## Nb₃W₃Co₆Pt in Cm, monoclinic
DFT-PBEsol results
formation energy per atom: -0.19 eV per atom

## molybdenum(IV) selenide (MoSe₂), atomically thin sheet
LAK results
E_vac − E_CBM: 4.08 eV

## MnCoSn in P6₃/mmc, hexagonal
SevenNet-0 (machine-learned potential) results
formation energy per atom: -0.01 eV per atom

## ordered Ga₀.₂₅Al₀.₇₅As in Amm2, orthorhombic, -1.2% (100) biaxial strain
DFT-PBEsol results
E_strain: 3.166 meV/atom
mean in-plane stress (negative in compression): -1.818 GPa

## CdHgSeTe in P3m1, trigonal
hybrid DFT (HSE06) results
theoretical band gap: 0.23 eV

## Li₂TiWO₆ in P4/m, tetragonal
DFT-PBEsol results
volume per atom: 10.5 A^3/atom

## indium monobismuthide (InBi) in Immm, orthorhombic, ε_[100] = +1%, uniaxial
DFT-PBEsol results
average DOS within approximately ±0.2 eV of the Fermi level: 0.441 states/eV per atom
average Fermi velocity: 11.46 10⁵ m/s
uniaxial stress (+ tensile, − compressive): 0.821 GPa

## NbSeTe in P6̄m2, hexagonal
PBE+D3(BJ) results
theoretical density: 7.138 g/cm^3
average nearest-neighbor distance: 2.695 Å
unit-cell parameter a: 3.498 Å
unit-cell parameter c: 13.15 Å
average Nb-site bond length (6 nearest neighbors): 2.695 Å

## Cs₂Sn₂Cl₃Br₃ in P4mm, tetragonal, +0.8% (110) biaxial strain
DFT-PBEsol results
volume per atom: 36.6 A^3/atom

## barium metatitanate (BaTiO₃) in I4/m, tetragonal, -2% (001) biaxial strain
AM05 results
directionally averaged hole effective mass (harmonic mean): 2.012 m_0

## Fe₂PtNi₉ in Cmmm, orthorhombic, ε_[100] = -1.6%, uniaxial
PET-OMat-S (machine-learned potential) results
E_strain: 2.382 meV/atom
uniaxial stress (+ tensile, − compressive): -4.309 GPa

## ordered Si₀.₅Ge₀.₅ in P3m1, trigonal, ε_[11̄00] = -1.5%, uniaxial
PET-OMAD-S (machine-learned potential) results
volume per atom: 21.0 A^3/atom

## Pa₃Sb₄ in I4̄3d, cubic, uniaxial [110] strain of +1%, laterally clamped
DFT-PBEsol results
average DOS within approximately ±0.4 eV of the Fermi level: 2.205 states/eV per atom
E_strain: 1.418 meV/atom
uniaxial stress (+ tensile, − compressive): 1.557 GPa

## GaAl₂N₃ in P3m1, trigonal
PBE0@PBE results
theoretical E_g (direct): 4.797 eV
measured: GaAl2N3 (alloy, P63mc): band gap = 4.87 eV (film, optical transmittance and reflectance)

## Sr4Fe9O17 in C2
PBE+U results
unit-cell parameter a: 10.79 Å
lattice parameter b: 6.183 Å
unit-cell parameter c: 11.82 Å
conventional unit-cell parameter β: 98.60 deg

## KNaH₄N₂ in Pm, monoclinic, 4.5 GPa
DFT (r2SCAN) results
volume per atom: 9.9 A^3/atom